DFT results

| compound | space group | case | theory | remark | result | experiment |
|---|---|---|---|---|---|---|
| tetragonal RuZrSr$_{2}$O$_{6}$ | P4/mbm | - | DFT (LDA) | - | density of states within about 0.4 eV of the Fermi level 0.364 states/eV per atom; energy relative to the I4/m order 10.87 meV/atom | - |
| rhombohedral Sn$_{3}$MoS$_{7}$Te | R3m | - | DFT (PBEsol) | - | density of states within about 0.4 eV of the Fermi level 0.513 states/eV per atom | - |
| tetragonal Ni$_{3}$CoSi$_{8}$ | P4/mmm | - | PW91 | - | density of states within about 0.4 eV of the Fermi level 0.216 states/eV per atom | - |
| monoclinic ordered Si$_{2.5}$Ge$_{0.5}$P$_{4}$ | Pm | -1.5% (010) biaxial strain | PBE+D3 | - | density of states within about 0.4 eV of the Fermi level 0.119 states/eV per atom | - |
| trigonal NbSi$_{7}$C$_{8}$ | P3m1 | +3% (0001) biaxial strain, out-of-plane dimension fixed | GFN1-xTB (tight binding) | - | density of states within about 0.4 eV of the Fermi level 0.207 states/eV per atom | - |
| tetragonal Al$_{10}$AgCuNb$_{2}$Ta$_{2}$ | I4/mmm | +3% (001) biaxial strain | DFT (PBEsol) | doubtful: the average over energy may be far from the value at the Fermi level itself, and can even change the other way | density of states within about 0.4 eV of the Fermi level 0.623 states/eV per atom | - |
| trigonal VMo$_{3}$S$_{7}$Se | P3m1 | -1.5% (0001) biaxial strain | rev-vdW-DF2 | - | density of states within about 0.4 eV of the Fermi level 0.204 states/eV per atom; spin polarisation near the Fermi level -9.89 %; largest spin moment on one atom 0.608 μB; energy relative to the unstrained cell 6.771 meV/atom; mean in-plane stress, positive in tension -3.989 GPa | - |
| hexagonal TiCo$_{6}$SiGe$_{5}$ | P6mm | pressurized to 5 GPa | DFT (PBEsol) | - | density of states within about 0.4 eV of the Fermi level 0.748 states/eV per atom; spin polarisation near the Fermi level -0.58 %; largest spin moment on one atom 0.164 μB | - |
| monoclinic ordered W$_{0.25}$Mo$_{0.75}$Te$_{2}$ | Pm | +1% (001) biaxial strain | PBE+D3(BJ) | - | density of states within about 0.4 eV of the Fermi level 0.358 states/eV per atom; energy relative to the unstrained cell 2.082 meV/atom; mean in-plane stress, positive in tension 1.484 GPa | - |
| trigonal PtAs$_{2}$ | P$\bar{3}$m1 | initial symmetry P31m | PBE+D3(BJ) | - | density of states within about 0.4 eV of the Fermi level 0.447 states/eV per atom; energy relative to the pyrite structure 333.0 meV/atom | - |
| trigonal SnVTi$_{2}$Se$_{8}$ | P$\bar{3}$m1 | - | LDA (VWN) | - | density of states within about 0.4 eV of the Fermi level 0.450 states/eV per atom; spin polarisation near the Fermi level 26.15 %; largest spin moment on one atom 1.051 μB | - |
| monoclinic W$_{3}$Ti$_{3}$C$_{5}$ | Cm | +1.6% (001) biaxial strain | optB88-vdW | - | density of states within about 0.4 eV of the Fermi level 0.374 states/eV per atom | - |
| orthorhombic Tl$_{2}$Ag$_{2}$AsCl | Pmn2$_{1}$ | +2% uniaxial strain parallel to [001] | RPBE | - | density of states within about 0.4 eV of the Fermi level 0.121 states/eV per atom | - |
| L10 PtNi | - | magnetic ordering: ferromagnetic | DFT (LDA) | - | density of states within about 0.4 eV of the Fermi level 1.663 states/eV per atom; spin polarisation near the Fermi level -15.90 %; largest spin moment on one atom 0.337 μB | Ni0.5Pt0.5 (alloy, Fm-3m): ordered moment 0.28 μB (for Ni, magnetic diffuse neutron scattering) |
| Sb3B5N8 | P3m1 | on the lattice of Al3B5N8 | DFT (LDA) | - | density of states within about 0.4 eV of the Fermi level 0.113 states/eV per atom | - |
| WHf3Se5Te3 | P3m1 | on the lattice of WMo3Se5Te3 | rVV10 | - | density of states within about 0.4 eV of the Fermi level 0.455 states/eV per atom | - |
| monoclinic Ni$_{3}$Fe$_{2}$Mn | C2/m | -1.5% (100) biaxial strain, out-of-plane dimension fixed | DFT (r2SCAN) | - | density of states within about 0.4 eV of the Fermi level 0.634 states/eV per atom; spin polarisation near the Fermi level -40.89 %; largest spin moment on one atom 3.298 μB | - |
| trigonal ordered Sn$_{1.5}$Ge$_{0.5}$C | P3m1 | pressurized to 4 GPa | DFT (PBEsol) | - | density of states within about 0.4 eV of the Fermi level 0.189 states/eV per atom | - |
| orthorhombic MoZr$_{2}$NbB$_{8}$ | Pmmm | - | WC | - | density of states within about 0.4 eV of the Fermi level 0.294 states/eV per atom | - |
| hexagonal ordered Ta$_{0.5}$Nb$_{0.5}$C | P$\bar{6}$ | pressurized to 10 GPa | DFT (PBE) | - | density of states within about 0.4 eV of the Fermi level 0.517 states/eV per atom | - |
| cubic Sr$_{4}$As$_{3}$ | I$\bar{4}$3d | - | DFT (PBE) | doubtful | density of states within about 0.4 eV of the Fermi level 0.604 states/eV per atom | - |
| trigonal Sn$_{6}$CuAu$_{5}$ | P$\bar{3}$m1 | -1.6% (0001) biaxial strain | DFT (r2SCAN) | - | density of states within about 0.4 eV of the Fermi level 0.321 states/eV per atom; mean in-plane stress, positive in tension -2.694 GPa | - |
| BaMgB8 | Pmn2_1, no. 31 | constrained to the CaMgB8 lattice | RPBE | - | density of states within about 0.4 eV of the Fermi level 0.061 states/eV per atom | - |
| trigonal Cu$_{2}$Ru$_{4}$Ta$_{3}$Ti$_{3}$ | P$\bar{3}$m1 | +2.4% (0001) biaxial strain, out-of-plane dimension fixed | DFT (PBE) | doubtful: the average over energy may be far from the value at the Fermi level itself, and can even change the other way | density of states within about 0.4 eV of the Fermi level 0.677 states/eV per atom | - |
| orthorhombic MnTe | Cmcm | - | DFT (PBEsol) | - | density of states within about 0.4 eV of the Fermi level 0.645 states/eV per atom; largest spin moment on one atom 3.647 μB | MnTe (NiAs type, P63/mmc): ordered moment 5 μB (for Mn) |
| Zr4Nb2C3N3 | P-3m1 | +1.2% uniaxial strain along [11-20] | DFT (PBE) | - | density of states within about 0.4 eV of the Fermi level 0.294 states/eV per atom | - |
| monoclinic ordered W$_{0.5}$Mo$_{0.5}$SeTe | P2$_{1}$/m | +0.8% (001) biaxial strain | PBE+D3(BJ) | - | density of states within about 0.4 eV of the Fermi level 0.314 states/eV per atom; energy relative to the unstrained cell 1.451 meV/atom; mean in-plane stress, positive in tension 1.291 GPa | - |
| monoclinic TaTiSi$_{4}$ | P2$_{1}$/m | - | DFT (r2SCAN) | - | density of states within about 0.4 eV of the Fermi level 0.378 states/eV per atom | - |
| hexagonal ordered Ta$_{0.5}$Nb$_{0.5}$Co$_{2}$ | P$\bar{6}$m2 | - | DFT (PBEsol) | - | density of states within about 0.4 eV of the Fermi level 1.440 states/eV per atom; spin polarisation near the Fermi level -3.54 %; largest spin moment on one atom 0.234 μB | - |
| orthorhombic Sn$_{6}$Fe$_{3}$Mo$_{3}$Zr | Cmm2 | - | rSCAN | - | density of states within about 0.4 eV of the Fermi level 0.497 states/eV per atom; spin polarisation near the Fermi level -12.57 %; largest spin moment on one atom 2.795 μB | - |
| Nb4S3Se5 | P3m1 | - | PBE+D3(BJ) | doubtful: the average over energy may be far from the value at the Fermi level itself, and can even change the other way | density of states within about 0.4 eV of the Fermi level 0.703 states/eV per atom | - |
| rhombohedral PtCo$_{2}$Ru$_{2}$Si$_{10}$ | R3m | - | DFT (r2SCAN) | - | density of states within about 0.4 eV of the Fermi level 0.331 states/eV per atom | - |